Within GGA-PBEsol, Te_I in Al1 H6 I1 O4 (space group C2/c) (1 of 4 replaced) is found to have a net spin magnetic moment per cell of 1 μB and a maximum site-projected spin moment of 0.403 μB. Within r²SCAN+rVV10, V_F⁰ in cubic perovskite potassium copper trifluoride (cell size N_atoms = 40) is found to have an electronic DOS in a window of about ±0.4 eV centered on the Fermi energy of 0.323 states/eV per atom. Within DD-RSH-CAM, Ga_Si in high-temperature barium metasilicate (1 of 8 replaced) is found to have a calculated E_LUMO − E_HOMO of 5.195 eV, a net spin magnetic moment per cell of 1 μB and a maximum site-projected spin moment of 0.839 μB. S_Se⁰ in Pb3 S3 Se1 Sn1 (space group R3m) (cell size N_atoms = 32) was studied in r²SCAN, where its average outward displacement of the defect's nearest neighbors equals -0.049 Å. Within r²SCAN+D3(BJ), Sr_Ba⁰ in Ba4 Ca3 Sr1 (space group P4/mmm) (cell size N_atoms = 32) is found to have an electronic DOS in a window of about ±0.4 eV centered on the Fermi energy of 1.504 states/eV per atom. Within HISS, Hf2 N8 Ti5 Zr1 (space group R3m) is found to have an electronic DOS in a window of about ±0.4 eV centered on the Fermi energy of 0.300 states/eV per atom. In the lab, undoped CdSnP2 (I-42d) shows a band gap of 1.17 eV. Within DFT-LDA, Mg substituting for Cd in chalcopyrite CdSnP2 (space group I-42d) (1 in 8) is found to have a calculated widest band gap in the vicinity of the Fermi level of 0.451 eV and a calculated E_LUMO − E_HOMO of 0.451 eV. Within r²SCAN+rVV10, Sn substituting for Bi in SrAgBiSe3 (space group P21/m) (1 in 4) is found to have a net spin magnetic moment per cell of 0.921 μB and a maximum site-projected spin moment of 0.182 μB. Within r²SCAN, Al1 Cr2 V3 (space group P4/mmm) is found to have an electronic DOS in a window of about ±0.4 eV centered on the Fermi energy of 0.809 states/eV per atom. A slab model of the (110) surface of Cu1 Ta1 Zn2 (with a thickness of about 8 Å) was studied in GGA-PBEsol, where its work function φ equals 4.42 eV. Bi_Hf in Ca2 Hf1 O4 (space group Pbam) (1 of 4 replaced) was studied in rev-vdW-DF2 (remark: doubtful), where its net spin magnetic moment per cell equals 0.497 μB and its maximum site-projected spin moment equals 0.085 μB. As measured, undoped HfO2 (amorphous) has a band gap of 5.7 eV (electron energy loss spectroscopy). Within HSE, Sr_Hf in orthorhombic-II hafnia (1 of 16 replaced) (remark: doubtful: the moment doesn't fit the electron count, so bands are partly filled on this k-mesh) is found to have a calculated widest band gap in the vicinity of the Fermi level of 3.189 eV, a calculated E_LUMO − E_HOMO of 0.000 eV, a net spin magnetic moment per cell of 1 μB and a maximum site-projected spin moment of 0.489 μB.